Computed values

With WC, we obtain for RhKS2 in P-3m1, trigonal a calculated band gap of 1.02 eV.
Calculations on ilmenite sodium metaniobate with HSE06 yield a calculated band gap of 5.67 eV. When NaNbO3 (Pbcm) is measured, the optical gap is 3.5 eV (at an unstated temperature, by electron energy-loss spectroscopy, on a polycrystal).
Calculations on ZrNb4S9Te in P3m1, trigonal with HSE03 yield a density of states within about 0.4 eV of the Fermi level of 0.455 states/eV per atom.
With r2SCAN, we obtain for CdZnSr2Ba2 in Amm2, orthorhombic a mean distance from Sr to its 9 nearest neighbours of 3.812 Å.
Calculations on dimagnesium silicate in I-42d, tetragonal with r2SCAN (remark: without LO-TO splitting) yield a highest zone-center phonon frequency of 946 cm-1. In experiments on Mg2SiO4 (spinel, Fd-3m), the highest zone-centre phonon is 837 cm⁻¹ (powder, micro-Raman).
Calculations on GaSc4YN6 in P-3m1, trigonal with PET-OMAD-S (machine-learned potential) (remark: without LO-TO splitting) yield a highest zone-center phonon frequency of 648 cm-1.
With HSE06, we obtain for PbHOBr in P6_3mc, hexagonal a formation energy of -1.07 eV/atom.
Calculations on Zr3Mg in Pmmn, orthorhombic with SevenNet-l3i5 (machine-learned potential) yield a lowest optical phonon at the zone centre (negative if imaginary) of 38.45 cm⁻¹.
With r2SCAN, we obtain for Pt2B in P6_3/mmc, hexagonal (biaxially strained by +0.75% in the (0001) plane) a volume of 12.9 Å³/atom.
With r2SCAN, we obtain for CuAgPS4 in I-4, tetragonal ((001) plane strained biaxially by -4.5%, remaining dimensions unchanged) (remark: without LO-TO splitting) a highest zone-center phonon frequency of 554 cm-1.
With mTASK, we obtain for Nb3Ta3Li2O16 in C2, monoclinic a calculated band gap of 4.27 eV.
Calculations on PbSnHg2As4 in I-42m, tetragonal with LDA yield a formation energy of 0.06 eV/atom.